DFT-r2SCAN run on tetragonal FeKO3 (#99) finished: formation energy = -1.38 eV atom⁻¹
DFT-r2SCAN run on rhombohedral BCu3O3 (#167) finished: crystallographic density Dx = 5.06 g/cm3, E_compound − E_competing phases = 86 meV/atom, atomization energy per atom = 4.95 eV atom⁻¹
DFT-r2SCAN run on cubic GaTi3 (#221) finished: net spin moment = 0.00 μB/atom
DFT-r2SCAN run on KCN (Amm2) finished: crystallographic density Dx = 1.84 g/cm3, atomization energy per atom = 4.76 eV atom⁻¹; vs observed: KCN (cubic, Fm-3m): density 1.52 g/cm³
PBEsol with the coupling to phonons run on NiAs-type SbTi finished: Sommerfeld coefficient = 6.07 mJ/(mol K²)
DFT-r2SCAN run on Zr2NiSb3 (P-4m2), no spin finished: formation energy = -0.52 eV atom⁻¹
HSEsol run on CsMgAs (P63/mmc) finished: computed bandgap energy = 1.31 eV
DFT-r2SCAN run on silica sodalite (O2Si) finished: crystallographic density Dx = 1.68 g/cm3, E_compound − E_competing phases = 20 meV/atom, atomization energy per atom = 6.45 eV atom⁻¹; vs observed: O2Si (amorphous, fused quartz fiber): density 2.2 g/cm³; O2Si (phase not stated): cohesive energy 1864.9 kJ/mol (enthalpy of atomisation at 298 K)
DFT-r2SCAN run on orthorhombic EuH8Tc (#38) finished: formation energy = -0.19 eV atom⁻¹
r2SCANh run on rocksalt PbS finished: net spin moment = 0.00 μB/atom
DFT-PBE run on Gd2Pd4InSn (P4/mmm) finished: bulk modulus B0 = 102 GPa
DFT-r2SCAN run on cubic CaF6Zr finished: crystallographic density Dx = 2.62 g/cm3, E_compound − E_competing phases = 33 meV/atom, atomization energy per atom = 5.74 eV atom⁻¹
r2SCAN+rVV10 run on cubic CsF6Pd2Rb (#225) finished: V/N = 16.0 A^3/atom
r2SCAN+U run on orthorhombic O2V (#29) finished: crystallographic density Dx = 4.69 g/cm3, E_compound − E_competing phases = -15 meV/atom; vs observed: O2V (P21/c): density 4.65 g/cm³ (specific gravity)
r2SCAN+U run on monoclinic Ca3Co5O10 (#8) finished: V/N = 10.6 A^3/atom
r2SCAN+rVV10 run on orthorhombic AlClO (#59) finished: bulk modulus B0 = 54 GPa
r2SCAN+rVV10 run on orthorhombic CoCsSe2 (#71) finished: crystallographic density Dx = 4.77 g/cm3, E_compound − E_competing phases = 30 meV/atom, atomization energy per atom = 3.55 eV atom⁻¹
DFT-r2SCAN run on trigonal Nd2O2Se (#164) finished: V/N = 19.6 A^3/atom; vs observed: volume 19.12 Å³/atom (diffraction)
DFT-PBE run on TlBr (P4/nmm) finished: computed bandgap energy = 2.12 eV; vs observed: TlBr (CsCl type, Pm-3m): band gap 2.68 eV (indirect)
DFT-PBE run on orthorhombic DyGaNi (#62) (remark: 4f moments left out) finished: net spin moment = 0.00 μB/atom
DFT-r2SCAN run on Li4OsO5 (I4/m) finished: energy release (−ΔE) on reactive uptake of O2 = 2.25 eV per molecule, energy release (−ΔE) on reactive uptake of CO2 = 1.71 eV per molecule, O2 uptake by weight in the first reaction step = 2.7 %, CO2 uptake by weight in the first reaction step = 7.4 %
r2SCAN+rVV10 run on tetragonal AcCuLaO4 (#107) finished: V/N = 13.9 A^3/atom
DFT-r2SCAN run on tetragonal MgOs2Si2 (#139) finished: crystallographic density Dx = 9.64 g/cm3, E_compound − E_competing phases = 56 meV/atom, atomization energy per atom = 5.78 eV atom⁻¹, electronic density of states at the Fermi level N(EF) = 0.27 per eV per atom
DFT-r2SCAN run on tetragonal GaIrNpPtSi (#129) finished: formation energy = -1.03 eV atom⁻¹
DFT-PBE run on tetragonal C4Ta4W (#87) finished: crystallographic density Dx = 14.72 g/cm3, E_compound − E_competing phases = 21 meV/atom, atomization energy per atom = 8.56 eV atom⁻¹, electronic density of states at the Fermi level N(EF) = 0.25 per eV per atom
r2SCAN+rVV10 run on orthorhombic Au2Br3Rb (#44) finished: V/N = 32.4 A^3/atom
r2SCAN+rVV10 with independent particles and G0W0's gap, at long wavelengths run on Cs2SiH2Br4 (I4/mmm), gap: G0W0, wavelength: 589, thickness: 500 finished: static refractive index in the independent-particle approximation = 1.63, zero-frequency birefringence at the independent-particle level = 0.083
DFT-PBE run on tetragonal CuHf2Zr2 (#139), spin-unpolarized finished: shear modulus = 44 GPa, elastic modulus = 115 GPa
r2SCAN+U run on monoclinic AuF7V (#8) finished: largest local moment = 0.33 μ_B, magnetization = 0.00 T, lowest energy among non-FM spin configurations, referenced to FM = -13.5 meV per magnetic atom
DFT-HSE06 run on tetragonal F6MnTl2 (#129) finished: computed bandgap energy = 2.69 eV
r2SCAN+rVV10 run on NbSeBr3 (C2/c) finished: V/N = 28.6 A^3/atom; vs observed: NbSeBr3 (P2/c): volume 28.31 Å³/atom (293 K, diffraction)
DFT-PBE run on hexagonal BaCrSe3 (#194) finished: net spin moment = 0.00 μB/atom